Simulation summary

| crystal | symmetry | expt. | theory | volume [Å³ per atom] |
|---|---|---|---|---|
| CdZnO2 | R3m | - | DFT-PBEsol | 13.8 |
| CuCrS2 | R3m | volume 16.20 Å³/atom (4 K, diffraction) | DFT-r2SCAN | 16.3 |